Simulation summary

HSE gives B20 RhSn a theoretical band gap E_g of 0.00 eV.

GGA-PBEsol predicts that BaMnS2O8 (R-3, rhombohedral) has a theoretical band gap E_g of 2.61 eV.

HSE gives NaLi3ZrSe2S2 (Cmm2) a theoretical band gap E_g of 3.85 eV.

HSE06+D3(BJ) gives YBrClI (P-1, triclinic) (+0.5% uniaxial strain along [010]) a theoretical band gap E_g of 3.60 eV.

HSE gives Pb2Hf7O16 (R-3, rhombohedral) (+1.8% shear strain between [1-100] and [0001]) a theoretical band gap E_g of 4.51 eV.

HSE12s predicts that Ba4ZnCuF12 (C2/m) has a theoretical band gap E_g of 6.17 eV.

r²SCAN predicts that ScCo2C (P6222, hexagonal) (at 10 GPa) has a theoretical band gap E_g of 0.00 eV.

HSE gives YLu2TaO7 (Cmcm) (+1.5% biaxial strain in the (001) plane) a theoretical band gap E_g of 5.01 eV.

HSE06@PBE predicts that LiBGeO4 (I-4) (+1% biaxial strain in the (110) plane) has a theoretical band gap E_g of 6.60 eV.

LDA gives Y2TaN3O (Immm, orthorhombic) (at 10 GPa) a theoretical band gap E_g of 0.00 eV.

HSE gives monoclinic Cu2SiS3 a theoretical band gap E_g of 2.52 eV. In the lab, Cu2SiS3 (Cc) shows a band gap of 2.56 eV (powder).

HSE predicts that Co6PdPt3Ni4 (P1, triclinic) has a theoretical band gap E_g of 0.00 eV.

GGA-PBEsol gives Li2ZnBr2I2 (P1, triclinic) a theoretical band gap E_g of 3.38 eV.

HSE gives Ca3ZrTiRuO9 (Amm2) a theoretical band gap E_g of 0.00 eV.

HSE predicts that EuCo4P3 (P4/mmm, tetragonal) (-2% biaxial strain in the (001) plane) has a theoretical band gap E_g of 0.00 eV.

HSE predicts that LiAgWO4 (I-4) has a theoretical band gap E_g of 4.22 eV.